DFT results

Cs4BrCl3 in Im-3m by PBEsol => bulk modulus 18 GPa
(001)-oriented Si-III surface, 6.7 Å film with H-terminated surfaces by HSE06 => theoretical smallest direct gap 1.766 eV; vs experiment: bulk Si (Ia-3): band gap 0.03 eV (far-infrared transmission)
zinc-blende HgSe in F-43m, (110) surface, 13.0 Å film by HSE06 => theoretical smallest direct gap 0.931 eV; vs experiment: bulk HgSe (F-43m): band gap 0.0 eV (zero-gap material)
(001)-oriented Zn2Mg3O5 surface in Immm, slab thickness = 15.1 Å by PBEsol+D3(BJ)+U (remark: doubtful: it includes the strain energy of another functional's geometry) => surface energy 2.39 J/m2
(010)-oriented gamma-Y2Si2O7 surface, slab thickness = 16.2 Å by HSE06@PBE => theoretical band gap 5.90 eV
NiCoFe in Imm2 by PBEsol => density of states within about 0.2 eV of the Fermi level 1.087 states/eV per atom, mean Fermi velocity 2.559 10⁵ m/s, spin polarisation near the Fermi level -71.05 %, largest spin moment on one atom 2.551 μB
TaSiC2 in P3m1, Al replacing Si (site 2 of 3), 1 in every 12 substituted by PBE => substitution energy 0.52 eV
PtTiSe2Te2 in P3m1 by SCAN => density of states within about 0.4 eV of the Fermi level 0.348 states/eV per atom